{"compound": "3R-MoSe2", "method": "GFN1-xTB (tight binding)", "remark": "doubtful: it relaxed to a cell whose proportions differ from the given one's by over 8%; without LO-TO splitting", "highest Γ-point phonon frequency [cm^-1]": 290, "experiment": "MoSe2 (2H, P63/mmc): highest zone-centre phonon = 353 cm⁻¹ (few layers, film, 2 layers, 300 K, confocal Raman)"}
{"compound": "Ni3O4 spinel", "method": "PBE+U", "volume per atom [Å³ per atom]": 10}
{"compound": "AuCuP", "space_group": "P4/nmm", "method": "GGA-PBEsol", "DOS within ~0.2 eV of EF [states/eV per atom]": 0.371}
{"compound": "AuPd", "space_group": "R-3m", "system": "under biaxial strain of +2.4% in the (0001) plane", "method": "EAM (force field)", "lowest ω_opt(Γ) (< 0 if imaginary) [cm^-1]": 74.37}
{"compound": "Cs2Rb4Co2O5", "space_group": "P42/mnm", "method": "r²SCAN", "magnetization M [μB per atom]": 0.0}
{"compound": "ClSbSr2", "space_group": "P3m1", "method": "GGA-PBEsol", "average electron effective mass [m_0]": 0.28}
{"compound": "Ti2Pt2GeSi", "space_group": "P-4m2", "system": "+1.5% biaxial strain in the (001) plane", "method": "GW (G0W0@PBE)", "calculated lowest direct band-gap energy E_dir [eV]": 1.232}
{"compound": "anatase-type ZrO2", "space_group": "I41/amd", "method": "GGA-PBE", "remark": "doubtful: it includes the strain energy of another functional's geometry", "heat of formation [eV atom⁻¹]": -3.4, "experiment": "ZrO2 (monoclinic, P21/c): formation enthalpy = -1100 kJ/mol (298 K)"}
{"compound": "MnNaO2", "space_group": "P-1", "system": "under biaxial strain of -3% in the (001) plane", "method": "GGA-PBEsol", "magnetization M [μB per atom]": 0.0}
{"compound": "Ge7Si", "space_group": "P3m1", "system": "uniaxially strained by -0.75% along [11-20]", "method": "GGA-PBEsol", "volume per atom [Å³ per atom]": 22}
{"compound": "In2PAs", "space_group": "P3m1", "system": "-0.5% uniaxial strain along [0001]", "method": "GGA-PBEsol", "volume per atom [Å³ per atom]": 27}
{"compound": "Mg7Ta", "space_group": "Fm-3m", "system": "+3% uniaxial strain along [001], other dimensions held", "method": "GGA-PBE", "strain energy Es [meV/atom]": 3.983, "uniaxial normal stress (compression negative) [GPa]": 2.015}
{"compound": "BiIn2LaO6", "space_group": "P-3m1", "system": "under biaxial strain of -1.6% in the (0001) plane", "method": "GGA-PBEsol", "hole eff. mass (directional harmonic avg.) [m_0]": 1.889, "strain energy Es [meV/atom]": 4.821, "mean in-plane normal stress in the tension-positive convention [GPa]": -3.152}
{"compound": "As2Cl12Cs4Mn", "space_group": "R-3m", "system": "uniaxially strained by +1.5% along [1-100]", "method": "GGA-PBEsol", "c [Å]": 35.36, "ρ [g cm⁻³]": 3.527, "mean nearest-neighbour distance [Å]": 2.645, "shortest Cl nearest-neighbour distance [Å]": 2.333, "largest Cl–ligand distance in the first coordination shell [Å]": 2.744, "mean transverse normal strain [%]": -0.332}
{"compound": "B2 IRb", "system": "under biaxial strain of +2% in the (001) plane", "method": "GW (G0W0@PBE)", "calculated band gap Eg [eV]": 5.4, "experiment": "unstrained IRb (rocksalt, Fm-3m): band gap = 6.1 eV"}
{"compound": "Ge7Si6Sn", "space_group": "C2", "system": "under biaxial strain of -0.5% in the (100) plane", "method": "PET-OMAD-S (machine-learned potential)", "strain energy Es [meV/atom]": 0.440, "mean in-plane normal stress in the tension-positive convention [GPa]": -0.632}